compound, space group, case, observed, method, result
SnCdS2, -, "ultrathin sheet, on the lattice of SnCdSe2", -, rSCAN, calculated energy band gap 1.78 eV
hafnium diselenide, P6_3/mmc, -, -, optB88-vdW, heat of formation -1.24 eV/atom
chalcopyrite zinc silicon arsenide, -, "-3% biaxial strain in the (001) plane, other dimensions held", "unstrained ZnSiAs2 (I-42d): smallest direct gap 2.13 eV (300 K, A transition, electroreflectance)", PBE0@PBE, calculated Eg^dir 2.459 eV
LaFe3Si2, P6/mmm, spins ferromagnetic, -, DFT (LDA), magnetization M 0.52 μB/atom
zinc-blende GaP, F-43m, -, volume 20.24 Å³/atom (diffraction), revPBE, atomic volume 21.3 A^3/atom
CsCr2O6, Fd-3m, on the lattice of CsMo2O6, -, optB86b-vdW, magnetization M 0.11 μB/atom
tin(IV) fluoride, I4/mmm, at 2 GPa, SnF4 (I4/mmm) at ambient pressure: volume 13.01 Å³/atom (diffraction), PBE+D3(BJ), atomic volume 13.1 A^3/atom
Ba2BiTaO6, C2/m, +1% biaxial strain in the (001) plane, -, DFT-PBEsol, atomic volume 15.7 A^3/atom
Co5PtNi4, P3m1, -, -, EAM (force field), bulk modulus B 178 GPa
rock-salt aluminum nitride, -, -, "AlN (wurtzite, P63mc): band gap 6.0 eV (300 K)", LDA+SOC, calculated energy band gap 4.43 eV
ZrCo6Ge3Si3, P-6m2, at 6 GPa, -, DFT-r2SCAN, calculated energy band gap 0.00 eV
Sn2PbSeTe2, P3m1, -, -, DFT-PBE, frequency of the lowest Γ-point optical mode (negative values denote imaginary frequencies) 20.62 cm-1
NbSn2S3Se3, P3m1, -1.5% biaxial strain in the (0001) plane, -, r2SCAN+rVV10, density of states at the Fermi energy 0.263 states/eV per atom
orthorhombic lithium manganese(III) oxide, -, +1% biaxial strain in the (010) plane, -, DFT-PBEsol, calculated energy band gap 0.88 eV
Mg2ZnO3, P-3m1, +0.75% biaxial strain in the (0001) plane, -, GW (G0W0 from PBE), calculated Eg^dir 5.064 eV
Fe2AlO4 spinel, Fd-3m, -, -, DFT-PBEsol, atomic volume 10.1 A^3/atom